With r2SCAN meta-GGA, we obtain for the neutral point defect Va_Si (site 4 of 6) in Si6C5Ge (space group No. 1) (supercell size: 36 atoms) an electronic DOS in a window of about ±0.4 eV centered on the Fermi energy of 0.167 states/eV per atom. When PbZr0.5Ti0.5O3 (alloy) is measured, the shear modulus is 30 GPa (ceramic, sample possibly porous). With MACE-MPA-0 (machine-learned potential), we obtain for ordered PbZr0.5Ti0.5O3 (space group No. 25) (remark: doubtful: the cell is unstable against strain in DFT) a GH of 24.02 GPa, a Young's modulus (Voigt–Reuss–Hill average) of 64.00 GPa and a Poisson's ratio from the Hill-averaged bulk and shear moduli of 0.332. Experiment gives CdO (Fm-3m) a density of 8.1 g/cm³ (298 K). With DFT (PBEsol), we obtain for zinc-blende cadmium oxide a length of lattice vector a of 5.048 Å, a density of 6.631 g/cc, a mean distance to the closest neighbouring atom of 2.186 Å and an average distance from O to its 4 nearest neighbors of 2.186 Å. With DFT (PBEsol), we obtain for the (11-20) surface of SrLa (space group P-6m2) (15.4 Å film) an electronic DOS in a window of about ±0.2 eV centered on the Fermi energy of 1.798 states/eV per atom. With r2SCAN+SOC, we obtain for the (110) surface of thorite (thorium silicate) (5.0 Å thin film) a valence band maximum below the vacuum level of 7.06 eV. With WC, we obtain for diamond-cubic germanium (space group No. 227) an electronic DOS in a window of about ±0.4 eV centered on the Fermi energy of 0.049 states/eV per atom. With PBE+D3(BJ), we obtain for a 2D slab of TiSnS4 (space group No. 8) (2-layer stack) a mean distance to the closest neighbouring atom of 2.465 Å, a thickness excluding van der Waals radii of 8.668 Å and an average spacing between neighboring layers of 5.742 Å. Calculations on the (101) surface of Ce2O2Te (space group I4/mmm) (3.9 Å film) with DFT (PBE) yield a spin polarization near the Fermi level of 99.83 % and a largest atomic spin magnetic moment of 0.888 μ_B. In experiments on La2O3 (P-3m1), the electron affinity is 1.9 eV. With TPSS, we obtain for a (0001)-oriented hexagonal lanthanum oxide surface (6.2 Å thin film) an E_vac − E_CBM of 1.53 eV. Experiment gives NiS (P63/mmc) a volume of 13.71 Å³/atom (300 K, diffraction). With DFT-LDA, we obtain for alpha-NiS (space group P63/mmc) an average volume per atom of 12.5 A^3/atom. With PBE+D3(BJ), we obtain for the point defect P_Se (next to 3 Nb) in NbWSe2Te2 (space group No. 156) (1 of 8 replaced) a length of lattice vector a of 3.450 Å, a unit-cell parameter c of 13.18 Å, a mean dopant-site bond length (CN = 3) of 2.425 Å and a relative change in volume per atom of -0.198 %. Calculations on the (11-20) surface of TlPb (space group R-3m) (5.1 Å film) with AM05 yield an electronic DOS in a window of about ±0.2 eV centered on the Fermi energy of 0.536 states/eV per atom. In experiments on MoTe2 (P21/m), the formation enthalpy is -84 kJ/mol (powder, 298.15 K, quoted from O'Hare and Hope). With PBE+D3(BJ), we obtain for β-molybdenum ditelluride a ΔEf of -0.25 eV/atom. Experimentally, SiO2 (amorphous) has an ionisation energy of 9.4 eV. Calculations on the (001) surface of stishovite (SiO2) (space group P42/mnm) (5.4 Å film) with DFT (PBE) yield a valence band maximum below the vacuum level of 7.86 eV. Calculations on SbGaSe2Te (space group No. 8) with PBE+D3(BJ) yield a ΔEf of -0.25 eV/atom. Calculations on tungsten diphosphide (WP2) (space group No. 12) with DFT-LDA yield an electronic DOS in a window of about ±0.2 eV centered on the Fermi energy of 0.289 states/eV per atom. With WC, we obtain for a (0001)-oriented Fe3Sn surface (space group No. 194) (8.5 Å thin film) (remark: doubtful: it includes the strain energy of another functional's geometry) a γ_surf of 1.80 J m⁻². Calculations on a (101)-oriented TiMo5 surface (space group No. 123) (9.0 Å thin film) with DFT-LDA yield an electronic DOS in a window of about ±0.2 eV centered on the Fermi energy of 0.934 states/eV per atom. Calculations on a (100)-oriented SrCu2Sb2 surface (space group No. 129) (6.8 Å thin film) with MACE-MPA-0 (machine-learned potential) yield a γ_surf of 0.55 J m⁻². Calculations on Pd2GeSi (space group Pmc21) with DFT (PBEsol) yield a length of lattice vector a of 3.515 Å, a unit cell dimension b of 6.157 Å, a unit-cell parameter c of 5.622 Å, a density of 8.560 g/cc, a mean distance to the closest neighbouring atom of 2.453 Å and a smallest interatomic separation of 2.420 Å. Calculations on Al3Ag (space group No. 221) with MS2 yield an electronic DOS in a window of about ±0.4 eV centered on the Fermi energy of 0.371 states/eV per atom. Calculations on a (001)-oriented FeB-type hafnium monosilicide surface (10.5 Å thin film) with revPBE yield an electronic DOS in a window of about ±0.2 eV centered on the Fermi energy of 0.611 states/eV per atom. Calculations on the neutral point defect S_Ga (site 8 of 8) in ordered GaSe0.875S0.125 (space group No. 156) (48-atom supercell, referenced to the pure elements) with PET-OMat-S+D3(BJ) (machine-learned potential) yield a formation energy E_f of 2.13 eV. With DFT (PBE), we obtain for ordered HfGe0.5Si0.5O4 (space group No. 12) a ΔEf of -2.65 eV/atom. Calculations on Lu (space group P63/mmc) with DFT (PBEsol) yield an electronic DOS in a window of about ±0.2 eV centered on the Fermi energy of 1.634 states/eV per atom and a ⟨vF⟩ of 3.053 10⁵ m/s. With DFT-LDA, we obtain for a sheet of beta-GaS (space group P63/mmc) (2 layers) (remark: doubtful) a me* of 0.20 m₀. Calculations on ordered MgSn0.25Si0.75N2 (space group No. 156) with DFT (PBE) yield a K0 of 137 GPa. With DFT (PBE), we obtain for Ba2SrZr2Nb2O12 (space group No. 166) (remark: doubtful: it includes the strain energy of another functional's geometry) a ΔEf of -3.00 eV/atom. Calculations on Ge substituting for Si (next to 4 Co) in Co3NiSi8 (space group Pmmm) (1 in 16) with DFT-LDA yield an electronic DOS in a window of about ±0.4 eV centered on the Fermi energy of 0.282 states/eV per atom. With PBE+D3(BJ), we obtain for a neutral H interstitial in NbMo2TaS8 (space group P-6m2) (36-atom cell, from the pure elements) a formation energy E_f of -0.50 eV. With revPBE, we obtain for ordered Al0.5Ga0.5Sb (space group No. 115) a highest Γ-point phonon frequency of the simulation cell of 313.8 1/cm and a ΔE_mix vs. F-43m GaSb and F-43m AlSb of 3.211 meV per atom. Calculations on Cs6InAs3 (space group No. 11) with MACE-MPA-0+D3(BJ) (machine-learned potential) yield a ΔEf of -0.42 eV/atom.